First-principles data

| Formula | Symmetry | System | Method | Remark | Result | measured |
|---|---|---|---|---|---|---|
| layered hexagonal AlN | - | -2.4% uniaxial strain along [0001] | B3LYP | - | calculated band gap 5.37 eV | unstrained AlN (2H, P63mc): band gap = 6.2 eV (300 K) |
| Cs3TaO8 | I-42m | - | LDA | doubtful | hole mass (harmonic mean over directions) 4.489 m_e | - |
| trigonal NbSe3TeW | #156 | +2.25% biaxial strain in the (0001) plane | PBE+D3(BJ) | - | density of states within about 0.2 eV of the Fermi level 0.569 states/eV per atom; energy relative to the unstrained cell 11.26 meV/atom; mean in-plane stress, positive in tension 3.904 GPa | - |
| orthorhombic O6Pb2SbTa | #25 | at 1.5 GPa | PBE | - | calculated smallest direct gap 1.308 eV | - |
| cubic CoLiSc2 | #225 | on the lattice of LiRhSc2 | PBEsol | - | density of states within about 0.2 eV of the Fermi level 0.691 states/eV per atom; mean Fermi velocity 3.589 10⁵ m/s; largest spin moment on one atom 0.000 μB | - |
| rhombohedral C2WZr | #166 | - | PET-OMat-S (machine-learned potential) | - | volume 11.6 Å³/atom | - |
| NaGaO2 | Pna21 | - | PBEsol | - | density 3.923 g/cm³; mean distance to the nearest neighbour 1.956 Å; lattice constant a 5.533 Å; lattice constant b 7.187 Å; lattice constant c 5.309 Å; mean distance from the Na site to its 4 nearest neighbours 2.306 Å | density = 3.91 g/cm³ (β-NaFeO2 type), a = 5.498, b = 7.206, c = 5.298 Å (diffraction, on the paper's own axes) |
| orthorhombic Cl3La2N | #72 | - | PBEsol | - | lattice constant a 6.821 Å; lattice constant b 13.69 Å; lattice constant c 6.069 Å; density 4.666 g/cm³; mean distance to the nearest neighbour 2.623 Å; shortest distance from Cl to its first shell of neighbours 2.880 Å | a = 6.922, b = 13.758 Å (Guinier powder X-ray diffraction, on the paper's own axes) |
| In2AlN3 | Immm | - | r2SCAN | - | volume 11.3 Å³/atom | - |
| cubic Fe4N | #221 | - | PW91 | doubtful: it includes the strain energy of another functional's geometry | formation energy 0.07 eV/atom | formation enthalpy = -2.6 kcal/mol (γ' face-centred cubic) |
| InSe | - | sheet, +1% uniaxial strain along a shortest lattice vector | PBEsol | - | hole mass (harmonic mean over directions) 0.651 m_e; energy relative to the unstrained cell 0.291 meV/atom; uniaxial stress, positive in tension 0.295 N/m | - |
| tetragonal O5TiW | #107 | at 3 GPa | LDA | - | lattice constant a 5.089 Å; lattice constant c 9.043 Å; density 4.420 g/cm³; shortest distance from Ti to its first shell of neighbours 1.829 Å; longest distance from Ti to its first shell of neighbours 1.861 Å; change in volume -2.095 % | - |
| cubic GePtZr | #216 | - | PET-OMat-S (machine-learned potential) | - | shear modulus (Hill average) 57.11 GPa; Young's modulus (Hill average) 151.0 GPa; elastic constant C11 198.2 GPa; elastic constant C12 113.3 GPa; elastic constant C44 69.66 GPa; Poisson's ratio (Hill average) 0.322 | - |
| Ir2Cu3Al3 | P-6m2 | - | r2SCAN | doubtful: it includes the strain energy of another functional's geometry | formation energy -0.37 eV/atom | - |
| tetragonal PbSe5Sn4 | #139 | +0.8% biaxial strain in the (001) plane | PBEsol | - | lattice constant a 4.260 Å; lattice constant c 29.86 Å; density 6.599 g/cm³; mean distance to the nearest neighbour 2.965 Å; shortest distance from Sn to its first shell of neighbours 2.946 Å; longest distance from Sn to its first shell of neighbours 3.013 Å | - |
| rhombohedral CdGa5P4 | #160 | - | r2SCAN+rVV10 | doubtful: it includes the strain energy of another functional's geometry | formation energy -0.29 eV/atom | - |
| Ta2NbCrV2C4 | Pm | - | AM05 | - | density of states within about 0.2 eV of the Fermi level 0.570 states/eV per atom; largest spin moment on one atom 0.000 μB | - |
| half-Heusler HfNiSi | - | - | PBE0 | - | calculated band gap 1.56 eV | - |
| hcp Sn | #194 | - | PET-MAD-S 1.6 (machine-learned potential) | - | energy relative to the β-tin structure 111.7 meV/atom | - |
| MoSeTe | - | isolated sheet, -0.75% uniaxial strain in its plane, at right angles to a shortest lattice vector | HSE06@PBE | - | calculated smallest direct gap 1.759 eV | - |
| In2B2PSbAs2 | C2 | - | PET-OMAD-S (machine-learned potential) | - | formation energy 0.06 eV/atom | - |
| rhombohedral Al2HfO6Pb | #155 | - | MACE-MPA-0 (machine-learned potential) | without LO-TO splitting | highest zone-center phonon frequency 750 cm-1 | - |
| orthorhombic BaO6SrZr2 | #38 | +3% shear strain between [010] and [001] | PBE | - | calculated smallest direct gap 3.679 eV | - |
| hexagonal Ni2Si | - | - | PBE | - | density of states within about 0.2 eV of the Fermi level 0.574 states/eV per atom | - |
| cubic Ag3Al | #221 | - | PBE | - | density of states within about 0.2 eV of the Fermi level 0.304 states/eV per atom; mean Fermi velocity 11.76 10⁵ m/s | - |
| tetragonal Al3As2N | #119 | - | PBE | - | calculated smallest direct gap 0.180 eV | - |
| rhombohedral CoLi2Mn3O8 | #160 | -0.5% biaxial strain in the (0001) plane | PBEsol | - | net magnetic moment 0.43 μB/atom | - |
| CuZn2InSe4 | I-42m | at 0.5 GPa | HSE06 | - | calculated band gap 1.32 eV | - |
| rhombohedral AlO3Sc | #161 | - | PW91 | - | volume 10.0 Å³/atom | AlO3Sc (Pnma): volume = 9.30 Å³/atom (283 K, diffraction) |
| rock-salt ZnO | Fm-3m | +2% uniaxial strain along [110] | SevenNet-l3i5+D3(BJ) (machine-learned potential) | - | lowest optical phonon at the zone centre (negative if imaginary) 186.6 cm⁻¹ | - |
| orthorhombic AlAsBiGa | #24 | +2% biaxial strain in the (001) plane, other dimensions held | PBEsol | - | energy relative to the unstrained cell 7.583 meV/atom; mean in-plane stress, positive in tension 2.240 GPa | - |
| hexagonal Co2Si | #189 | on the lattice of Pt2Si | PBEsol | - | density of states within about 0.2 eV of the Fermi level 1.324 states/eV per atom; spin polarisation near the Fermi level -79.48 %; largest spin moment on one atom 1.397 μB | - |